Q: What does r2SCAN+rVV10 give for monoclinic PtSnCO₆ (P2₁, No. 4)?
A: The calculated direct band gap is 1.07 eV.

Task: estimate the DFT-r2SCAN result for Ca3HfO5 (P21/c).
Answer: calculated direct band gap 4.36 eV

Task: estimate the DFT-HSE06 result for cubic AlB₄O₆N (F4̄3m, No. 216).
Answer: calculated direct band gap 8.90 eV

Q: What does r2SCANh give for LiSr3OsO6 (R-3c)?
A: The calculated direct band gap is 2.51 eV and the volumetric mass density is 6.19 g cm⁻³.

Q: What does DFT-HSE06 give for YGa(BO3)2 (C2)?
A: The calculated direct band gap is 6.39 eV.

Task: estimate the r2SCAN+rVV10 result for KPO3 (Pbcm).
Answer: calculated direct band gap 6.19 eV

Q: What does r2SCAN+U give for tetragonal lithium manganese oxide (LiMn₂O₄) (P4₁, No. 76)?
A: The calculated direct band gap is 1.44 eV.
When LiMn2O4 (Fd-3m) is measured, the band gap is 1.2 eV.

Task: estimate the DFT-HSE06 result for Al(N3)3 (R-3).
Answer: calculated direct band gap 5.08 eV